Calculated properties

compound  symmetry  system  lab value  method  result
Sc₅Mg₂Rh₂Ag  P4/mbm  -  -  r2SCAN meta-GGA  calculated band gap 0.00 eV
Sr4TeSe3  P2/c  -  -  HSE06 hybrid DFT  calculated band gap 2.78 eV
cubic lutetium oxide  -  -  bulk modulus = 161 GPa (powder, sonic resonance)  r2SCAN meta-GGA  gap slope with pressure 14.6 meV/GPa; calculated gap slope with log volume -2.40 eV; calculated least direct gap slope with log volume -2.40 eV; hydrostatic bulk modulus 164 GPa
YCuSi  P6₃/mmc  -  -  r2SCAN meta-GGA  permittivity at 633 nm (ε1) -7.7; permittivity at 633 nm (ε2) 12
Mg₅Au₆In  Immm  -  -  r2SCAN meta-GGA  states at the Fermi level 0.25 per eV per atom
NiAs-type chromium antimonide  -  -  -  r2SCAN meta-GGA  nearest neighbours (Cr–Cr) 2.77 Å; nearest neighbours (Cr–Sb) 2.78 Å
TiMoSi  Pnma  -  -  r2SCAN meta-GGA  quadrupole coupling size (Mo) 3.21 MHz; highest NQR line (Mo) 0.936 MHz; field gradient Vzz (Si) -2.68 ×10²¹ V/m²; field gradient's asymmetry (Si) 0.13
Mg₆MnPt₅  Immm  -  -  r2SCAN meta-GGA  formation energy -0.78 eV/atom
MgAg₆Zn₅  Immm  -  -  r2SCAN meta-GGA  elastic constant (C11) 161 GPa; elastic constant (C12) 94.2 GPa; elastic constant (C13) 43.3 GPa; elastic constant (C22) 104 GPa; elastic constant (C23) 97.4 GPa; elastic constant (C33) 161 GPa
RbBaPaS4  I4mm  -  -  r2SCAN+rVV10  electrons per atom (filled shells, Rb 4p) 6.0; band centre from the valence band top (filled shells, Rb 4p) -9.95 eV; electrons per atom (filled shells, Ba 5p) 6.0; band centre from the valence band top (filled shells, Ba 5p) -12.67 eV; electrons per atom (filled shells, Pa 6d) 2.9; electrons per atom (filled shells, Pa 5f) 1.7
Sr₂CeTcO₆  P2₁/c  -  -  r2SCAN meta-GGA  hole mass (along b) 1.2 m_e; hole mass (along a) 1.6 m_e
Ba₂MnN₃  Cmce  -  -  r2SCAN meta-GGA  electron density of states mass 2.3 m_e; effective density of conduction states at 300 K 8.6e+19 per cm³; distance to the next conduction band of its spin 0.00 eV; hole mass 1.3 m_e; hole density of states mass 1.5 m_e; effective density of valence states at 300 K 4.8e+19 per cm³
NiGaAl4  I41/amd  -  -  r2SCAN meta-GGA  mean Bader charge (Ni) -3.79 e; mean Bader charge (Ga) -2.59 e; mean Bader charge (Al) 1.60 e
SrAu₃Al₄  P4/mmm  -  -  r2SCAN meta-GGA  shear modulus 36.6 GPa; Young's modulus 96.8 GPa; Poisson ratio 0.32; density 8.10 g/cm³; hydrostatic bulk modulus 90.0 GPa; universal anisotropy index 0.32
RhPd3As2  Ibam  -  -  r2SCAN meta-GGA  states at the Fermi level 0.41 per eV per atom
Ca₇Al₃N₂  Cmmm  -  -  r2SCAN meta-GGA  field gradient Vzz (N) 0.80 ×10²¹ V/m²; field gradient's asymmetry (N) 0.67; quadrupole coupling size (N) 0.395 MHz; highest NQR line (N) 0.363 MHz
TiNb  P21/m  -  -  r2SCAN meta-GGA  magnetic moment 0.00 μB/atom
Mg₂Co₃Si  R3̄m  -  -  r2SCAN meta-GGA  quadrupole coupling size (Co) 12.2 MHz; highest NQR line (Co) 2.56 MHz; field gradient Vzz (Si) -4.19 ×10²¹ V/m²; field gradient's asymmetry (Si) 0.00
Cs₂K₂HgBi₂  R3̄m  -  -  r2SCAN+SOC  r2SCAN gap with the coupling 0.40 eV
Ag2MgSiS4  I-4  -  -  r2SCAN meta-GGA  nearest neighbours (Si–S) 2.14 Å; nearest neighbours (Mg–S) 2.44 Å; nearest neighbours (Ag–S) 2.54 Å
La2Y3Au4  P21/c  -  -  r2SCAN meta-GGA  electrons per atom (filled shells, Au 5d) 9.5; band centre from the Fermi level (filled shells, Au 5d) -5.11 eV
Sr2Cu4Ga3Al  P-4m2  -  -  r2SCAN meta-GGA  reflectance (450 nm) 61 %; reflectance (550 nm) 71 %; reflectance (633 nm) 73 %; reflectance (650 nm) 72 %
MgMnF₄  C2/c  -  -  r2SCAN+U  elastic constant (C11) 141 GPa; elastic constant (C12) 39.8 GPa; elastic constant (C13) 86.6 GPa; elastic constant (C22) 116 GPa; elastic constant (C23) 71.5 GPa; elastic constant (C33) 165 GPa
Rh₂PtSn₄  R3̄m  -  -  r2SCAN meta-GGA  absorption of a small sphere in water (400 to 700 nm) 15 μm²/μm³; absorption of a small sphere in water (700 to 1350 nm) 6.7 μm²/μm³
Ba2MgAs2  Cmc21  -  -  HSE06 hybrid DFT  calculated band gap 1.46 eV
NiIn₄  Im3̄m  -  -  r2SCAN meta-GGA  mean Bader basin volume (Ni) 14.8 Å³; mean Bader basin volume (In) 24.8 Å³
In₂BiTe  Cmcm  -  -  r2SCAN+rVV10  field gradient Vzz (Bi) -6.38 ×10²¹ V/m²; field gradient's asymmetry (Bi) 0.47; quadrupole coupling size (Bi) 65.1 MHz; highest NQR line (Bi) 10.7 MHz; field gradient Vzz (Te) 15.3 ×10²¹ V/m²; field gradient's asymmetry (Te) 0.24
Ba₂FeTeO₆  I4/mmm  -  -  r2SCAN+U  electrons per atom (filled shells, Ba 5p) 5.9; band centre from the valence band top (filled shells, Ba 5p) -11.68 eV; electrons per atom (filled shells, Fe 3d) 6.2; band centre from the valence band top (filled shells, Fe 3d) -3.57 eV; electrons per atom (filled shells, Te 5s) 0.7; band centre from the valence band top (filled shells, Te 5s) -10.63 eV
AgSnAsTe3  P21/m  119Sn Mössbauer spectrum  -  r2SCAN+rVV10  isomer shift against CaSnO3 or SnO2 (Sn) 3.45 mm/s; quadrupole splitting (Sn) -0.62 mm/s; field gradient Vzz (Sn) 7.52 ×10²¹ V/m²; field gradient's asymmetry (Sn) 0.07
Sr₂Pt₂Au  Immm  -  -  r2SCAN meta-GGA  elastic constant (C44) 24.2 GPa; elastic constant (C55) 20.9 GPa; elastic constant (C66) 44.4 GPa
In2(TeO3)3  Pnma  -  -  r2SCAN meta-GGA  elastic constant (C44) 28.6 GPa; elastic constant (C55) 37.7 GPa; elastic constant (C66) 22.3 GPa
Sb4O7  P-1  -  -  r2SCAN meta-GGA  elastic constant (C24) 17.4 GPa; elastic constant (C25) 10.4 GPa; elastic constant (C26) -6.2 GPa; elastic constant (C34) 32.9 GPa; elastic constant (C35) 21.2 GPa; elastic constant (C36) 0.3 GPa